Calculated properties

As measured, Cs2NaFeF6 (Fm-3m) has a volume of 16.68 Å³/atom (diffraction). When Cs2NaFeF6 (Fm-3m) is calculated with CHGNet 0.3.0 (machine-learned potential), the mean atomic volume is 17.5 Å³/atom.
When ordered CuInS1.5Se0.5 (C2) is calculated with PET-OMAD-S+D3(BJ) (machine-learned potential), the mean atomic volume is 20.9 Å³/atom.
When ordered Hf0.5Zr0.5VS4 (P2/m) (spins ferromagnetic) is calculated with r2SCAN+rVV10 (remark: doubtful: it includes the strain energy of another functional's geometry), the formation enthalpy is -1.41 eV atom⁻¹.
We ran GGA-PBE on baddeleyite-type hafnium oxide (-4.5% biaxial strain in the (010) plane) and found that its electron effective mass is 1.07 m0.
When TiVO4 (C2/c) is calculated with r2SCAN meta-GGA, the total magnetic moment per atom is 0.17 Bohr magnetons per atom.
We ran GGA-PBEsol on Mo4Al2CN (P-3m1) and found that its DOS near E_F (about ±0.2 eV) is 0.790 states/eV per atom.
Experimentally, unstrained YBa2Cu3O7 (Pmmm) has a volume of 13.24 Å³/atom (diffraction). We ran GGA-PBEsol on YBa2Cu3O7 (Pmmm) (+1% uniaxial strain along [100]) and found that its mean atomic volume is 13.0 Å³/atom.
Experimentally, PdAl (Pm-3m) has a melting point of 1918 K. When CsCl-type PdAl is calculated with r2SCAN meta-GGA, the DOS near E_F (about ±0.2 eV) is 0.301 states/eV per atom, the ⟨v_F⟩ is 10.94 10⁵ m/s and the temperature of fusion (T_fus) is 1785 K.